{"formula": "ScIn2AlN4", "sg": "Cm", "case": "(010) surface, 3.4 Å film", "xc": "PET-OMAD-S+D3(BJ) (machine-learned potential)", "surface energy [J/m²]": 1.7}
{"formula": "trigonal LaO3Y(11-20)", "sg": "P-3m1", "case": "film thickness 3.8 Å", "xc": "r2SCAN+D3(BJ)-ATM", "electron affinity [eV]": 1.2}
{"formula": "monoclinic Cu6Pt(100)", "sg": "C2/m", "case": "film thickness 4.3 Å", "xc": "PET-OMAD-S (machine-learned potential)", "surface energy [J/m²]": 1.8}
{"formula": "trigonal MoN4NbTi2", "sg": "P3m1", "xc": "DFT (PBE)", "lattice constant a [Å]": 2.898, "lattice constant c [Å]": 11.18}
{"formula": "Ti2MnCo", "sg": "P4/mmm", "xc": "MACE-MPA-0 (machine-learned potential)", "shear modulus (Hill average) [GPa]": 74.08, "Young's modulus (Hill average) [GPa]": 194.1, "elastic constant C11 [GPa]": 307.1, "elastic constant C12 [GPa]": 105.7, "elastic constant C13 [GPa]": 110.3, "elastic constant C33 [GPa]": 267.0}
{"formula": "tetragonal N5NbTi3Zr", "sg": "I4mm", "case": "nitrogen-site sulfur (next to 1 Nb and 5 Ti), 20% S doping", "xc": "r2SCAN meta-GGA", "lattice constant a [Å]": 3.101, "lattice constant c [Å]": 24.57, "mean distance from the doped site to its 6 nearest neighbours [Å]": 2.573, "change in volume per atom [%]": 13.74}
{"formula": "monoclinic ordered In0.5Ga0.5P", "sg": "Cm", "xc": "PET-MAD-S 1.6 (machine-learned potential)", "volume [Å³ per atom]": 23}
{"formula": "orthorhombic ordered Sn0.75Ge0.25O2", "sg": "Cmmm", "xc": "DFT-LDA", "volume [Å³ per atom]": 11}
{"formula": "monoclinic HTaV", "sg": "Cm", "xc": "DFT (PBEsol)", "energy of formation [eV per atom]": -0.2}
{"formula": "theta-Al2O3", "xc": "HSE06@PBE", "calculated smallest direct gap [eV]": 6.763, "experiment": "Al2O3 (α (sapphire), R-3c): band gap 8.8 eV"}
{"formula": "monoclinic PdSSe", "sg": "P2_1/c", "case": "neutral missing sulfur atom, simulation box of 24 atoms", "xc": "rev-vdW-DF2", "mean outward shift of the defect site's first shell of neighbours [Å]": -0.057, "largest shift of a host atom [Å]": 0.399}
{"formula": "tetragonal AgPd3(100)", "sg": "I4/mmm", "case": "film thickness 7.8 Å", "xc": "DFT (PBE)", "remark": "doubtful: it includes the strain energy of another functional's geometry", "surface energy [J/m²]": 1.4}
{"formula": "trigonal AuLiSn2(10-10)", "sg": "P-3m1", "case": "film thickness 7.5 Å", "xc": "rev-vdW-DF2", "remark": "doubtful: it includes the strain energy of another functional's geometry", "surface energy [J/m²]": 0.7}
{"formula": "cubic MnTe2", "sg": "Pa-3", "xc": "HSE06 hybrid DFT", "calculated band gap [eV]": 0.0}
{"formula": "monoclinic O3SnZn(001)", "sg": "C2/m", "case": "film thickness 17.7 Å", "xc": "MACE-MPA-0 (machine-learned potential)", "surface energy [J/m²]": 0.6}
{"formula": "MgGeP2", "sg": "I-42d", "case": "Ga substituting for Mg, 1 in 8", "xc": "DFT (PBE)", "lattice constant a [Å]": 5.789, "lattice constant c [Å]": 10.71, "mean distance from the doped site to its 4 nearest neighbours [Å]": 2.429, "change in volume per atom [%]": -0.513}
{"formula": "monoclinic ordered ZnS0.8Se0.2", "sg": "Cm", "xc": "DFT (PBEsol)", "calculated smallest direct gap [eV]": 1.809}
{"formula": "tetragonal ordered BeTe0.5Se0.5", "sg": "P-4m2", "xc": "DFT (PBEsol)", "mean electronic relative permittivity": 6.962, "long-wavelength refractive index (mean over directions)": 2.639}
{"formula": "Ge2N2O", "sg": "Cmc21", "xc": "DFT-LDA", "volume [Å³ per atom]": 14, "experiment": "volume 13.68 Å³/atom (diffraction)"}
{"formula": "monoclinic AsBCa(010)", "sg": "C2/m", "case": "film thickness 3.6 Å", "xc": "r2SCAN meta-GGA", "remark": "doubtful: the cells may differ in a second way, such as a distortion that only some of them made, so their differences needn't come from the stated change", "surface energy [J/m²]": 0.4}
{"formula": "rock-salt NZr(110)", "case": "film thickness 6.5 Å", "xc": "DFT (PBEsol)", "remark": "doubtful: it includes the strain energy of another functional's geometry", "surface energy [J/m²]": 2.9}
{"formula": "orthorhombic C3GePb3Sn", "sg": "Pmm2", "xc": "DFT-LDA", "density of states within about 0.4 eV of the Fermi level [states/eV per atom]": 0.134}
{"formula": "orthorhombic CsNbO6W", "sg": "Imma", "case": "neutral missing oxygen atom (next to 2 Nb), simulation box of 36 atoms", "xc": "DFT (PBEsol)", "mean outward shift of the defect site's first shell of neighbours [Å]": 0.148, "largest shift of a host atom [Å]": 0.227}
{"formula": "monoclinic Ba3Cd2Sb4(010)", "sg": "C2/m", "case": "film thickness 9.9 Å", "xc": "DFT (PBEsol)", "remark": "doubtful: it includes the strain energy of another functional's geometry", "surface energy [J/m²]": 0.6}
{"formula": "rhombohedral BiNaSSe", "sg": "R3m", "xc": "PET-OMat-S (machine-learned potential)", "elastic constant C44 [GPa]": 20.16, "Poisson's ratio (Hill average)": 0.253, "longitudinal speed of sound in a polycrystal [km/s]": 3.505, "transverse speed of sound in a polycrystal [km/s]": 2.016, "elastic Debye temperature [K]": 225.0}
{"formula": "orthorhombic AlInN4ScY", "sg": "Pmm2", "xc": "PET-OMat-S (machine-learned potential)", "volume [Å³ per atom]": 12}
{"formula": "cubic ordered Si0.5Sn0.125Ge0.375", "sg": "P-43m", "xc": "DFT (PBEsol)", "volume [Å³ per atom]": 23}
{"formula": "trigonal BeS2SeZn2(11-20)", "sg": "P3m1", "case": "film thickness 3.7 Å", "xc": "r2SCAN meta-GGA", "ionization potential [eV]": 6.5}
{"formula": "trigonal Ge3Si2Sn", "sg": "P3m1", "case": "germanium-site antimony (next to 4 Si), on 1 of 12 sublattice sites", "xc": "SevenNet-l3i5 (machine-learned potential)", "substitution energy [eV]": 0.5}
{"formula": "rhombohedral AgF4La(11-20)", "sg": "R-3m", "case": "film thickness 8.3 Å", "xc": "HSE06@PBE", "ionization potential [eV]": 7.0}
{"formula": "C14 ZrMn2", "sg": "P63/mmc", "xc": "DFT (PBEsol)", "density of states within about 0.4 eV of the Fermi level [states/eV per atom]": 1.293, "spin polarisation near the Fermi level [%]": 11.92, "largest spin moment on one atom [μB]": 0.825}
{"formula": "monoclinic ordered Ge0.5Si0.5O2", "sg": "P2_1", "case": "neutral missing oxygen atom (site 1 of 4), simulation box of 24 atoms", "xc": "DFT-LDA", "mean outward shift of the defect site's first shell of neighbours [Å]": -0.301, "largest shift of a host atom [Å]": 0.665}